First-principles data

* Cd1 Mg1 O2 [Pmmn]: PBEsol heat of formation -1.86 eV per atom
* La3FeNiAu2 [Cm]: PBEsol (remark: not the ground state) heat of formation -0.44 eV per atom
* Ag1 Au1 Cs3 I1 [I4/mmm]: AM05 heat of formation -0.64 eV per atom
* Mo1 O6 Ta1 V1 [P42nm]: HSE06 (remark: not the ground state; doubtful: it includes the strain energy of another functional's geometry) heat of formation -2.54 eV per atom
* GaAlNP [P-4m2]: LAK (remark: doubtful: it includes the strain energy of another functional's geometry) heat of formation -0.61 eV per atom
* Ba2 Bi1 Hg1 Sb1 [P21/m]: PET-OMAD-S (machine-learned potential) heat of formation -0.78 eV per atom
* Ca2 Mo1 O8 Se1 [I-4]: LDA heat of formation -2.44 eV per atom
* Al1 As3 B1 Ga1 [P3m1]: PET-OMat-S (machine-learned potential) heat of formation -0.08 eV per atom
* Ag1 Te2 Y1 [P-3m1]: SCAN heat of formation -1.02 eV per atom
* Al4CO4 (aluminum tetraoxycarbide) [Cmc21]: r2SCAN+rVV10 heat of formation -2.54 eV per atom; vs experiment: formation enthalpy = -2303 kJ/mol (powder, 298.15 K, vapour pressure measurements)
* Hf1 N4 Nb1 Zr2 [Pmmm]: r2SCAN heat of formation -1.79 eV per atom
* Co1 Mo6 Ru1 [Pm-3]: PBEsol heat of formation 0.06 eV per atom
* Pt3 S1 Se4 Te1 [P3m1]: MS0 (remark: doubtful: it includes the strain energy of another functional's geometry) heat of formation -0.37 eV per atom
* elpasolite CLLC: PBEsol heat of formation -2.19 eV per atom
* Cd3 Se4 Zn1 [P-43m]: LDA (remark: doubtful: it includes the strain energy of another functional's geometry) heat of formation -0.55 eV per atom
* AgCuGa2 [I4/mmm]: r2SCAN-L heat of formation 0.10 eV per atom
* Cu3 Ni4 [R3]: r2SCAN heat of formation 0.05 eV per atom
* As1 Sc2 Sn1 [R-3m]: r2SCAN heat of formation -1.10 eV per atom
* Se6 Te1 Zn7 [Imm2]: PBEsol+D3(BJ) (remark: doubtful: it includes the strain energy of another functional's geometry) heat of formation -0.42 eV per atom
* Bi2 Pb2 S1 Te4 [R3m]: r2SCAN (remark: doubtful: it includes the strain energy of another functional's geometry) heat of formation -0.35 eV per atom
* Ag1 F6 K1 Pb1 [P312]: PBEsol heat of formation -1.94 eV per atom
* Ge5 Si3 [P-43m]: PET-OMat-S (machine-learned potential) heat of formation 0.02 eV per atom
* Al1 Ga4 Lu1 P6 [P3m1]: HSE06 heat of formation -0.62 eV per atom
* Li3 S1 Se3 Ta1 [R3m]: HSE06 (remark: doubtful: it includes the strain energy of another functional's geometry) heat of formation -1.20 eV per atom
* Al1 Ga2 N3 [Cmc21]: r2SCAN heat of formation -0.98 eV per atom
* Ba1 Ca2 Sn2 Sr1 [Pmn21]: SevenNet-l3i5+D3(BJ) (machine-learned potential) heat of formation -0.74 eV per atom
* Al2 As3 Ga2 Sb1 [Cmm2]: PBEsol heat of formation -0.28 eV per atom
* Ir7 Sn1 [Fm-3m]: PBEsol heat of formation 0.03 eV per atom
* Lu4 N2 S2 Se1 [C2/m]: r2SCAN+D3(BJ) heat of formation -2.20 eV per atom
* Bi4 O4 S3 [Amm2]: optB86b-vdW (remark: doubtful: it includes the strain energy of another functional's geometry) heat of formation -1.07 eV per atom
* B1 Ge1 Na1 O4 [I-4]: MS2 (remark: doubtful: it includes the strain energy of another functional's geometry) heat of formation -2.03 eV per atom
* Al2 Ge1 Te1 [I-42d]: PBEsol heat of formation -0.15 eV per atom